compound  space group  functional  result  experimental value
HgAgNaSiSeTe₃  P1, no. 1  HSE06  calculated band gap 1.01 eV  -
L12 TaCo3  Pm-3m  r2SCAN+rVV10  volume 11.6 Å³ per atom  volume = 12.36 Å³/atom (diffraction)